r²SCAN gives a Ge vacancy near the interface of pseudomorphic Ge on Si(001) (2.2 Å into the Ge from interface 1, at a site bonded to 4 Ge) (remark: one site in one model; shallow levels aren't counted) a thermodynamically stable charge state with the Fermi level at the Ge valence band maximum of -1 e and a charge state of lowest formation energy at the Ge conduction band minimum of -2 e. r²SCAN on HSE06 geometries gives a complex of a C antisite on the Si site and B on the Si site in 3C-SiC (3C polytype, charge 0, spin 1/2, about Cs symmetry, nucleus: Si with 4 C at 1.88 to 1.92 Å, 4.32 Å from the atom with the most spin) (remark: the isotropic part lacks core polarization) an isotropic hyperfine constant a(²⁹Si) of -12.4 MHz and an anisotropic part b of the silicon-29 hyperfine interaction (where A∥ = a + 2b) of -1.97 MHz. transition-state theory with Eckart tunneling on PBE0-D3(BJ)//ωB97X-D3(BJ) gives the gas-phase ligand exchange IrCl3 + SiH(CH3)3 → IrHCl2 + SiCl(CH3)3 (remark: not checked against measurements; in ωB97M-V at 300 °C it's limited by collisions, so only an upper bound; overstated, as the saddle lies below the reactants; strong spin-orbit coupling is left out) a log₁₀ of the second-order rate constant (cm³ molecule⁻¹ s⁻¹) in the infinite-pressure limit at 100 °C of -9.5, a log₁₀ of the second-order rate constant (cm³ molecule⁻¹ s⁻¹) in the infinite-pressure limit at 200 °C of -9.5, a log₁₀ of the second-order rate constant (cm³ molecule⁻¹ s⁻¹) in the infinite-pressure limit at 300 °C of -9.5 and a log₁₀ of the second-order rate constant (cm³ molecule⁻¹ s⁻¹) in the infinite-pressure limit at 400 °C of -9.4. GGA-PBEsol gives a-Ti36Si24N40 (formed by rapid cooling of the melt) (remark: not fully relaxed; a learned potential made the glass) a typical spacing between each silicon atom and the closest other silicon atom of 2.40 Å, a representative nearest-Ti distance for Si atoms of 2.61 Å, a representative nearest-N distance for Si atoms of 1.80 Å, a typical spacing between each titanium atom and the closest other titanium atom of 2.83 Å, a representative nearest-N distance for Ti atoms of 1.96 Å and a typical spacing between each nitrogen atom and the closest other nitrogen atom of 2.70 Å. HSE predicts that a complex of P on the Si site and P on the Si site in ZrSiO4 [I41/amd] (charge +1, spin 1/2, about Cs symmetry, nucleus: O with 1 Si at 1.61 Å and 2 Zr at 2.19 to 2.21 Å, 2.21 Å from the atom with the most spin, mean of 2 alike) (remark: this charge is never the stable one; the sign means little, as η is near 1) has a C_Q(¹⁷O) of 2.92 MHz and a nuclear quadrupole coupling asymmetry η of 0.96. dielectric-dependent r²SCAN hybrid on r²SCAN geometries predicts that interstitial He at the perfect screw dislocation in Ge [Fd-3m] (Burgers vector 1/2⟨110⟩, line along ⟨110⟩, core structure: glide set, reconstructed with a double period, one defect per 16.1 Å of line) (remark: the same calculation in r2SCAN missed its lab check in Si; the clean core has a lower form, which was corrected for; an electronic state is unsure) has a binding energy to the dislocation in charge state 0 (positive = attractive) of 0.52 eV. ωB97X-D3(BJ) gives the first-order saddle point on the gas-phase protolysis pathway from TaH(CH3O)4 + H2 to TaH2(CH3O)3 + CH3OH (via the spin-singlet route) an imaginary frequency magnitude of 1152 1/cm, a length of the additional Ta-H bond between the two reactants of 2.04 Å, an order of the additional tantalum-hydrogen bond between the two reacting species from Mayer analysis of 0.22 and a Hirshfeld group charge Q of the atoms originating from the first reactant of 0.00 e. rev-vdW-DF2 predicts that solid Cr(C6H9)(C5H5)(CO)2 (C6H9 has SMILES C1=CCCC[CH-]1) (molecular crystal, sp. gr. P21/c, Z(primitive) = 4) (remark: this method missed its lab check on differences between like compounds) has a zero-point energy change on sublimation of -3.3 kJ mol⁻¹. HSE06 on r²SCAN+rVV10 geometries predicts that zinc blende Al0.75Sc0.25N co-doped with 2.08% Ca and 2.08% Si on the cation sites (fully relaxed, single Al34Sc12SiCaN48 SQS) (remark: not checked against measurements) has a VBM relative to wurtzite, aligned at the anions of 0.31 eV and a CBM relative to wurtzite CBM (aligned at the anions) of -0.86 eV. r²SCAN predicts that an O atom (bonded to 1 In and 2 Ga; 2.83 Å from the defect) at an O vacancy with one H 2.8 Å away (charge -1; as H on metal; the missing O was bonded to 2 In, 1 Ga and 1 Zn; the metals nearest to the vacant site are In at 1.5 Å, In at 2.1 Å, Zn at 2.2 Å, Ga at 2.2 Å and Ga at 3.4 Å) in amorphous In-Ga-Zn oxide (In:Ga:Zn = 3:1:2) (remark: not checked against measurements; a learned potential made the glass; metals trap two of the electrons, and in HSE06 such forms are almost never as stable as charge +1; without the cell's charged background, about 0.2 eV higher per unit of positive charge; with the core hole its sign may differ) has an initial-state O 1s core-level shift (CLS) from the mean O binding energy in the defect-free film of 0.14 eV and an initial-state O 1s core-level shift (CLS) from the same atom's binding energy in the pristine structure of -0.05 eV. RPBE on rescaled PBEsol geometries predicts that the (701) surface of W [Im-3m] (unreconstructed, vicinal to (100)) (remark: not checked against measurements) has a vacuum work function of 3.93 eV. Measurements on W (Im-3m) find a work function of 4.55 eV (experimental value from the review of Kawano). r²SCAN ΔSCF on r²SCAN+rVV10 geometries gives a C atom (in C4H10AlO; bonded to H, O and 2 C) of the adsorbed product of the step O-H* + AlMe2(OiPr) → O-AlMe(OiPr)* + CH4 on hydroxylated hexagonal La2O3(0001) (10.0 OH/nm²) (θ = 0.83 nm⁻²) (remark: not checked against measurements; one of several forms of this termination; the surface is metastable, as it has a lower form; the product may have lower forms; a little less sure, as it converged slowly) a ΔE_B(C 1s) relative to C bound to H, O and 2 C in the free Me2Al(OiPr) molecule of -1.53 eV and a screening contribution to the C 1s CLS vs. C bonded to H, O and 2 C in gas-phase Me2AlOiPr of -1.02 eV.